DFT results

With r2SCAN meta-GGA, we obtain for orthorhombic Ba$_2$Zn$_3$Ge (space group Fmmm, No. 69) an average volume per atom of 28.0 A^3/atom.
With r2SCAN meta-GGA, we obtain for CrGa12Al6 (space group P-1) an average volume per atom of 17.9 A^3/atom.
Calculations on orthorhombic Ba$_5$Ca$_7$ (space group Pmm2, No. 25) with r2SCAN meta-GGA yield an average volume per atom of 52.7 A^3/atom.
With r2SCAN+rVV10, we obtain for rhombohedral CsCmTe$_2$ (space group R-3m, No. 166) an average volume per atom of 40.2 A^3/atom.
Calculations on orthorhombic CaTi$_2$N$_3$ (space group Immm, No. 71) with r2SCAN meta-GGA yield an average volume per atom of 11.8 A^3/atom.
With r2SCAN meta-GGA, we obtain for orthorhombic TiAgAu$_4$ (space group Pmmm, No. 47) an average volume per atom of 17.3 A^3/atom.
Calculations on VPd2Au (space group P4/mmm) with r2SCAN meta-GGA yield an average volume per atom of 15.3 A^3/atom.
Calculations on tetragonal BaSn$_2$ (space group I4$_1$/amd, No. 141) with r2SCAN meta-GGA yield an average volume per atom of 36.5 A^3/atom. When BaSn2 (P-3m1) is measured, the volume is 34.65 Å³/atom (293 K, diffraction).